First-principles data

Formula & Space group & System & Method & Atomic volume [Å^3/atom] & expt. \\
\hline
Li3H3I2ClBr3 & Cm & - & AM05 & 26.6 & - \\
GeSi$_5$ & No. 119 & - & rev-vdW-DF2 & 20.7 & - \\
intermetallic NiCu$_4$ & No. 87 & under biaxial strain of +1.2% in the (001) plane & HSE03 & 11.7 & - \\
PbMg$_4$SeTe$_4$ & No. 139 & external pressure of 2 GPa & PBEsol & 25.4 & - \\
intermetallic ScMnRhPt & No. 216 & - & r2SCAN & 15.8 & - \\
ilmenite-type ZnSnO3 & R-3 & - & SevenNet-l3i5 (machine-learned potential) & 11.9 & - \\
beta-SrCN$_2$ & - & external pressure of 2 GPa & TPSS & 16.9 & SrCN2 (R-3m) at ambient pressure: volume = 17.12 Å³/atom (293 K, diffraction) \\
Ga$_2$Al$_2$PAs$_3$ & No. 42 & under biaxial strain of +1.5% in the (001) plane & r2SCAN & 22.5 & - \\
magnesium lanthanum bismuth oxide Mg$_2$LaBiO$_6$ & No. 148 & - & SevenNet-l3i5 (machine-learned potential) & 14.2 & - \\
RhIrAl2 & Fm-3m & - & PET-OMAD-S (machine-learned potential) & 13.2 & - \\
Ca3MgCu2 & P4/mmm & -1% biaxial strain in the (100) plane & PET-OMat-S (machine-learned potential) & 25.0 & - \\
LiGaO2 & R-3m & - & SevenNet-0 (machine-learned potential) & 11.2 & LiGaO2 (Pna21): volume = 10.75 Å³/atom (diffraction) \\